r²SCAN+rVV10 gives Nb2TaP3 (No. 12) (remark: doubtful: it includes the strain energy of another functional's geometry) an E_f of -0.67 eV per atom.

PET-OMat-S (machine-learned potential) gives AlAgCl4 (No. 112) an elastic constant C44 of 3.79 GPa, a polycrystalline Poisson's ratio ν (Hill average) of 0.353, an aggregate compressional wave velocity VP of 2.120 km s⁻¹, an aggregate shear-wave velocity VS of 1.011 km s⁻¹ and an elastic Debye temperature θD of 106.6 K.

PBE predicts that NbAg (R-3m) has a mean density of states in a window of roughly ±0.2 eV centred on EF of 0.876 states/eV per atom and a ⟨vF⟩ of 5.677 10⁵ m/s.

PET-OMat-S (machine-learned potential) gives ordered In0.5Al0.5P0.75Sb0.25 (No. 38) a polycrystalline shear modulus in the Voigt-Reuss-Hill approximation of 30.97 GPa, a Hill-averaged Young's modulus of 79.16 GPa, a polycrystalline Poisson's ratio ν (Hill average) of 0.278, an empirically predicted hardness HV of 4.676 GPa, an aggregate compressional wave velocity VP of 4.996 km s⁻¹ and an aggregate shear-wave velocity VS of 2.770 km s⁻¹.

PBE predicts that Al2O2Se (No. 139) has a ρ of 4.331 g/cc, an average nearest-neighbor distance ⟨dNN⟩ of 2.144 Å, a lattice parameter a of 3.450 Å, a lattice parameter c of 10.62 Å and a ⟨dNN⟩ (Al site, 4-fold coordination) of 1.919 Å.

PBE gives Li3As (No. 221) a polycrystalline Poisson's ratio ν (Hill average) of 0.270, an aggregate compressional wave velocity VP of 4.936 km s⁻¹, an aggregate shear-wave velocity VS of 2.769 km s⁻¹ and an elastic Debye temperature θD of 366.0 K.

r²SCAN+D3(BJ) gives 2H-TaSe2 (P63/mmc) a computed band-gap energy of 0.00 eV. As measured, TaSe2 (P63/mmc) has a band gap of 0 eV (2H, a metal, no gap).

HSE06 gives CrVO4-type PVO4 (No. 63) (spins antiparallel between neighbouring (001) planes) a computed minimum vertical band gap of 3.443 eV and a maximum local spin moment of 1.869 Bohr magnetons. As measured, PVO4 (Cmcm) has an ordered moment of 0.8 μB (for V, 2 K, neutron powder diffraction).

PBEsol gives ScHfB2 (No. 26) a volume of 12.8 Å³/atom.

PBE+D3 gives AlB5N6 (No. 189) a directionally averaged hole effective mass (harmonic mean) of 0.920 m_0.

rev-vdW-DF2 gives CoNiI4 (C2/m) a mean density of states in a window of roughly ±0.2 eV centred on EF of 0.764 states/eV per atom, a spin polarisation in the vicinity of the Fermi level of 35.88 % and a maximum local spin moment of 1.093 Bohr magnetons.

PBEsol gives ordered YSc0.5In0.5N2 (No. 160) ((11-20)-plane biaxial strain: +1.2%) a lattice parameter a of 3.377 Å, a lattice parameter c of 32.62 Å, a ρ of 6.146 g/cc, an average nearest-neighbor distance ⟨dNN⟩ of 2.341 Å, a shortest N–neighbor distance in the first coordination shell of 2.274 Å and a maximum first-shell bond length around nitrogen of 2.440 Å.